Calculated properties

monoclinic Sc₈Ni₃ (C2/m) by r2SCAN meta-GGA → second-order elastic constant C46 4.1 GPa
tetragonal Sc₄SnSe₃ (I4/mmm) by r2SCAN meta-GGA → optical absorption per unit volume of a small spherical particle in water between 400 and 700 nm 18 μm²/μm³, optical absorption per unit volume of a small spherical particle in water between 700 and 1350 nm 12 μm²/μm³
orthorhombic Fe₅Si₃ (Cmmm) by r2SCAN meta-GGA → G 154 GPa, E 384 GPa, transverse contraction ratio 0.25, D_calc 7.24 g cm⁻³, bulk modulus of elasticity 251 GPa, universal anisotropy factor A_U 0.14 [measured: Fe5Si3 (Mn5Si3 type, P63/mcm): density 6.46 g/cm³; Fe5Si3 (P63/mcm): Young's modulus 225 GPa (polycrystal, 273 K, flexural resonance), bulk modulus 172 GPa (Synchrotron XRD to 96 GPa)]
Sc2NiPt3Ga2 (P3m1) by r2SCAN meta-GGA → G 45.2 GPa, E 124 GPa, transverse contraction ratio 0.37, D_calc 11 g cm⁻³, bulk modulus of elasticity 154 GPa, universal anisotropy factor A_U 0.27
orthorhombic Mn₄GaAl₃ (Pmmm) by r2SCAN meta-GGA → zz component of the Ga electric-field-gradient tensor in its principal axis system -2.49 ×10²¹ V/m², electric field gradient asymmetry η at the gallium nucleus 0.01, Ga NQCC (absolute value) 10.3 MHz, highest nuclear quadrupole resonance frequency of gallium 5.14 MHz
tetragonal LaIr₂Zn₂ (P4/mmm) by r2SCAN meta-GGA → G 31.9 GPa, E 88.4 GPa, transverse contraction ratio 0.39, D_calc 11.5 g cm⁻³, bulk modulus of elasticity 125 GPa, universal anisotropy factor A_U 1.4
trigonal Ag₈AuF₆ (P-3) by r2SCAN meta-GGA → density of electronic states at ε_F 0.11 per eV per atom
monoclinic TiF₃ (C2/c) by r2SCAN+U → T_Curie 29 K, magnetic transition temperature from mean-field theory (MFT) 41 K, Curie-Weiss temperature θ_CW 41 K, magnon bandwidth W 45 meV, spin wave stiffness parameter D_sw 49 meV Å², exchange constant A 0.35 pJ/m [measured: TiF3 (VF3 type, R-3c): Curie-Weiss temperature -75 K]